Computed values

With rMS-RPBEl, we obtain for TiAg in P-6m2 ((3,3) superlattice) a theoretical band gap of 0.00 eV.
Calculations on B2 CoFe in Pm-3m ((110) in-plane biaxial strain of +1.2%) with rev-vdW-DF2 yield a volume of 11.4 Å³ per atom. In experiments on unstrained CoFe (Pm-3m), the volume is 11.66 Å³/atom (diffraction).
Calculations on Nb4Mn in I4/m (+3% biaxial strain in the (001) plane, other dimensions held) with PET-MAD-S 1.6 (machine-learned potential) yield a lowest optical phonon at the zone centre (negative if imaginary) of 128.2 cm⁻¹.
With PBEsol, we obtain for Ga2Al2Bi3Sb in C2 a volume of 31.1 Å³ per atom.
With r2SCAN, we obtain for Au8OF6 in R-3 a density of 12.11 g/cm³ and a lattice constant a of 9.053 Å.
With r²SCAN+SOC, we obtain for Sc3Zn2Sn in P4/mmm a volume of 19.8 Å³ per atom.
With LAK, we obtain for AgAsSe2 in R3m a volume of 23.3 Å³ per atom. Experiment gives AgAsSe2 (R-3m) a volume of 22.54 Å³/atom (diffraction).
Calculations on RbNaTeCl6 in P312 with r2SCAN yield a lowest optical phonon at the zone centre (negative if imaginary) of 20.50 cm⁻¹, a mean electronic relative permittivity of 2.764, a long-wavelength refractive index (mean over directions) of 1.663 and a birefringence (extraordinary less ordinary index) of -0.064.